BaZn(CO3)2 (P2_12_12_1) by an optimally tuned hybrid with spin-orbit coupling → calculated band gap 8.20 eV
BaZnO2 (I-42d) by HSE06 hybrid DFT → calculated band gap 3.93 eV
Li2Mn2OS2 (Cmce) by r2SCAN meta-GGA → calculated band gap 1.50 eV
TlAgF2 (P4/mmm) by HSE06 hybrid DFT → calculated band gap 2.61 eV
Bi4O7 (P-1) by DD-r2SCANH with spin-orbit coupling → calculated band gap 2.50 eV [expt.: band gap 1.89 eV (optical gap quoted from earlier work)]
NbMoCl7 (C2/m) by r2SCAN+U+rVV10 → calculated band gap 0.54 eV
CeMg2C2 (P-3m1) by HSE06 hybrid DFT → calculated band gap 1.71 eV
BaSm2ZnO5 (Pnma) by HSE06 hybrid DFT (remark: 4f levels left out) → calculated band gap 4.58 eV
Li4Rh2Cd3Sn (R3m) by r2SCAN+rVV10 → calculated band gap 0.00 eV
NaTlRe2O8 (I-4) by DD-r2SCANH with spin-orbit coupling → calculated band gap 5.10 eV
Na4InBr5 (I4/m) by HSEsol → calculated band gap 3.10 eV
NaIr3O4 (Pm-3n) by DFT (PBE) → calculated band gap 0.00 eV